r²SCAN gives cubic SnZnLa₆N₂ [Fm3̄m] an incompressibility of 71 GPa.
r2SCAN+rVV10 predicts that tetragonal BeHgTe₂ [I4̄2d] has an incompressibility of 52 GPa.
GGA-PBEsol predicts that tetragonal IrFeSc₄CsTe₂ [P4/mmm] has a shear elastic modulus of 28 GPa and an elastic modulus of 69 GPa.
the study of adsorption in HSE06+D4 (starting from r2SCAN's structures) predicts that the (11-20) surface of BaOsF6 [R-3] (slab: large) has a HSE06-D4 E_ad of H of 0.16 eV.
r²SCAN gives orthorhombic NiScB₄ [Cmmm] a magnetic moment per atom of 0.00 μB/atom.
a calculation of Ce³⁺'s light (r2SCAN+U ΔSCF and a learned potential's force constants) gives La7Gd9Si8O40 [P1] (site: La1) a linewidth of each of the two Ce(III) emission sub-bands at room temperature of 335 meV.
r²SCAN predicts that the (0001) surface of W2Pt2C [R-3m] (slab: large) has an E_ads(F) from r2SCAN of 0.07 eV.
DD-r2SCANH with spin-orbit coupling predicts that monoclinic ZrZnNa₂Se₄ [Cm] has a calculated band gap E_g of 1.51 eV.
r²SCAN gives the (112̄3) facet of trigonal Ti₉O₂N₄ [P3̄c1] an E_surf of 2.06 J/m².
a learned potential, on a structure that the potential relaxed and DFT didn't gives NaPd2Be [P4/mmm] a V_MLIP (MLIP-relaxed geometry, not DFT-relaxed) of 14.19 Å³ per atom, a MLIP formation energy (MLIP-relaxed structure, no DFT relaxation) of -0.336 eV per atom and an energy relative to competing phases from a machine-learning potential, on a geometry optimized with the potential but not with DFT of 66 meV per atom.
r²SCAN gives monoclinic V₃YO₆ [C2/m] a calculated band gap E_g of 0.47 eV.
a search for hops corrected in HSE06 (with a learned potential, which alone relaxed some or all structures) predicts that rhombohedral NiGeO₃ [R3̄] (ion: Cu, by: interstitial, directions: 1) has a copper interstitial migration energy along the most favorable pathway (HSE06) of 1.39 eV.
r²SCAN gives triclinic V₃₁O₄₉ [P1] a ΔH_f of -2.62 eV per atom.
r²SCAN predicts that orthorhombic lithium tantalate [Pnna] has a density ρ of 7.09 g/cm3, a formation energy ΔE_cp relative to the most competing phases of 35 meV per atom and an atomisation energy per atom of 6.50 eV per atom. When LiTaO3 (3m, R3c) is measured, the density is 7.45 g/cm³ (single crystal).
r²SCAN predicts that 27H-silicon carbide has an incompressibility of 226 GPa. As measured, SiC (β (3C), F-43m) has a bulk modulus of 225 GPa (298 K, from elastic constants).
r²SCAN gives Zn2VO4 [Imma] a magnetic moment per atom of 0.00 μB/atom.
r2SCANh gives PbSb2O6-type manganese antimonate a max. atomic moment of 4.36 Bohr magnetons, a saturation magnetisation μ_0M_s of 0.00 T and an energy advantage of parallel spin alignment over the best alternative arrangement of -4 meV per magnetic atom. In the lab, it shows a saturation moment per atom of 0.5444 μB (powder, in a saturating field, 2.4 K, pulsed-field magnetisation up to 25 T). In the lab, MnSb2O6 (trigonal chiral P321) shows an ordered moment of 4.6 μB (for Mn, 2.6 K, neutron powder diffraction).
r2SCAN+rVV10, against HSE06's band edges gives a H interstitial defect (Hᵢ) in monoclinic Hf₂N₂Te [P2₁/m] a donor CTL below the CB minimum of 0.80 eV, an acceptor transition level relative to the valence band maximum of 0.98 eV, a depth of the defect's deepest level from the nearer band edge of 0.80 eV and a defect formation energy of interstitial hydrogen in the +1 charge state for E_F at the top of the valence band of 0.74 eV.
HSE predicts that orthorhombic W₂SeS₃ [Cmce] has a calculated minimum direct band gap of 2.00 eV and a calculated fundamental gap including spin–orbit effects of 1.46 eV.
r²SCAN predicts that monoclinic NbTaHfLuC₄ [P2/m] has a mean atomic volume of 12.1 Å³ per atom.
r²SCAN gives hexagonal YLuO₃ [P6₃/mmc] an incompressibility of 152 GPa.
HSE06+D3 gives monoclinic In₄Bi₂S₉ [P2₁/m] a calculated minimum direct band gap of 2.62 eV, a calculated fundamental gap including spin–orbit effects of 2.24 eV, a density ρ of 5.76 g/cm3 and a formation energy ΔE_cp relative to the most competing phases of 0 meV per atom.
r2SCAN+rVV10 gives a neutral Bi-site vacancy (VBi) in rhombohedral Bi₈S₃ [R3̄m] (Bi-rich) an E_f of 0.20 eV.
r2SCAN+U predicts that tetragonal W₈CdCu₈Ba₁₅O₄₈ [P4̄m2] has a max. atomic moment of 0.73 Bohr magnetons, a saturation magnetisation μ_0M_s of 0.00 T and an energy advantage of parallel spin alignment over the best alternative arrangement of -21 meV per magnetic atom.
r²SCAN predicts that the (112) facet of tetragonal Pt₅ScSi [P4/mmm] has an electron work function of 5.11 eV.
r²SCAN gives trigonal Zr₉C₆As₄ [P3̄m1] a shear elastic modulus of 107 GPa and an elastic modulus of 267 GPa.
HSEsol gives MgCd7Zn24Te31S [R3m] a magnetic moment per atom of 0.00 μB/atom.
r2SCAN, against HSE06's band edges gives Sc on the Hf site (ScHf) in orthorhombic SnHf₂O₆ [Pbcn] a dopant acceptor ionization energy E_A − E_V of 1.13 eV and a depth of the defect's deepest level from the nearer band edge of 1.13 eV.
r²SCAN predicts that monoclinic ZnK₄O₃ [Cc] has a ΔH_f of -1.36 eV per atom.
r²SCAN gives a neutral O-site vacancy (VO) in dolomite-type MgSnB₂O₆ a net moment change per monovacancy (ΔM_vac) of 0.00 Bohr magnetons.
r2SCAN+rVV10 predicts that the (021) facet of monoclinic Bi₂Mg₃O₁₀H₄ [Cm] has an E_surf of 0.91 J/m².
LDA against the same mixture relaxed again gives orthorhombic stannous sulfate [Pnma] (compare: mixture) a LDA energy relative to the mixture of competing phases of -4 meV per atom.